Computed values

* Ag3AuLa2 (Pmm2), at 2 GPa: OFR2 V/N 23 Å³ per atom
* Mo6GeSi (Pm-3): TM V/N 15 Å³ per atom
* In2AuAgS4 (I-4): r²SCAN V/N 24 Å³ per atom
* Rh3Mg3Ge (R-3m): r²SCAN V/N 16 Å³ per atom
* BiRb2SbO4 (C2): MACE-MPA-0 (machine-learned potential) V/N 23 Å³ per atom
* Pt5Ta (C2/m), -3% biaxial strain in the (001) plane: PBEsol V/N 15 Å³ per atom
* full-Heusler Fe2MnSi, -0.75% uniaxial strain along [001]: r²SCAN V/N 11 Å³ per atom [experiment: unstrained Fe2MnSi (Fm-3m): volume 10.92 Å³/atom (diffraction)]
* Ga2SiS (I-42d): PBEsol V/N 22 Å³ per atom
* ordered In0.5Al0.5P0.5As0.5 (Pmm2), -2.4% biaxial strain in the (010) plane: MACE-MPA-0+D3(BJ) (machine-learned potential) V/N 23 Å³ per atom
* In2ZnRh2La (Cccm): HSEsol V/N 20 Å³ per atom
* Ti2PtSi2 (Immm): TM V/N 15 Å³ per atom
* NaRbSe (P4/nmm): LDA V/N 28 Å³ per atom